We ran HSE06 on Pb2Ti3O8 (C2/m, #12) (+0.5% biaxial strain parallel to (010)) and found that its theoretical smallest direct gap is 3.117 eV.
We ran GW (G₀W₀@PBE) on NaCl-type cesium fluoride (uniaxial strain ∥ [001]: +1.6%, transverse dimensions constant) and found that its theoretical smallest direct gap is 8.520 eV.
We ran sX-LDA on silicon phosphide (R-3m, #166) (+2% equibiaxial strain in (0001), other strain components zero) and found that its theoretical smallest direct gap is 1.840 eV. In experiments on unstrained SiP (Cmc21), the band gap is 1.71 eV.
We ran HSE06 on MgCd2BeSe4 (Pm, #6) and found that its theoretical smallest direct gap is 2.307 eV.
We ran HSE06 on Mg2CdZnO4 (P-4m2, #115) (uniaxial strain ∥ [001]: +1%, transverse dimensions constant) and found that its theoretical smallest direct gap is 2.893 eV.
We ran rVV10 on Mg2Al2Te4Se (P-3m1) (-1% uniaxial strain along [1-100]) and found that its theoretical smallest direct gap is 0.668 eV.
When K3Au2Br (P4/mmm) is calculated with HSE06, the theoretical smallest direct gap is 2.193 eV.
We ran sX-LDA on rock salt gallium nitride (Fm-3m, #225) ([001] axis strained uniaxially by -2%) and found that its theoretical smallest direct gap is 3.634 eV. Experiment gives unstrained GaN (2H, P63mc) a band gap of 3.44 eV (direct).
When MgBeSn2P2As2 (P1) (+1% biaxial strain in the (001) plane) is calculated with HSE06, the theoretical smallest direct gap is 1.514 eV, the energy relative to the unstrained cell is 1.433 meV/atom and the mean in-plane stress, positive in tension is 0.970 GPa.
When ZrSSe (P3m1, #156) (+3% biaxial strain parallel to (0001)) is calculated with HSE12s, the theoretical smallest direct gap is 1.950 eV.
We ran PBEsol on SiGe2S6 (Fdd2, #43) and found that its theoretical smallest direct gap is 2.244 eV.
We ran RS-DDH on cadmium metatantalate (C2/m, #12) and found that its theoretical smallest direct gap is 6.098 eV.
We ran HSE06 on Cd2Mg2SSe3 (P3m1, #156) and found that its theoretical smallest direct gap is 2.279 eV.
We ran PBEsol on SnSiO4 (I4_1/a, #88) and found that its theoretical smallest direct gap is 2.089 eV.
When Ba2HgTe2F2 (P-4m2, #115) is calculated with HSE06, the theoretical smallest direct gap is 1.883 eV.
When SnGe2SiO8 (Cmmm) is calculated with LDA, the theoretical smallest direct gap is 2.122 eV.
We ran HSE06 on cadmium diarsenide (I4_122, #98) (uniaxial strain ∥ [110]: -2.4%, transverse dimensions constant) and found that its theoretical smallest direct gap is 1.487 eV.
We ran HSE06 on K2Ag2SeTe (P-6m2) and found that its theoretical smallest direct gap is 0.771 eV and its hole mass (harmonic mean over directions) is 0.221 m_e.
When Na2YSbO4 (P2/m) is calculated with r²SCAN+D3(BJ), the theoretical smallest direct gap is 2.123 eV.
When Al3As2Sb (I-4m2, #119) (+2.25% biaxial strain parallel to (110)) is calculated with PBEsol+D3(BJ), the theoretical smallest direct gap is 0.903 eV.
When K2YO6Cl (Fm-3m) is calculated with DD-r²SCANH+SOC, the theoretical smallest direct gap is 4.032 eV.
We ran PBEsol on Ba2LuPO6 (Fm-3m, #225) and found that its theoretical smallest direct gap is 4.538 eV.
When argutite (germanium dioxide) (+1.5% [001]/[110] shear strain) is calculated with vdW-DF-C09, the theoretical smallest direct gap is 0.831 eV. Measurements on unstrained GeO2 (rutile, P42/mnm) find a band gap of 4.68 eV (10 K, optical absorption).
When Ba2ScBiO6 (Fm-3m, #225) is calculated with HSE06, the theoretical smallest direct gap is 3.483 eV.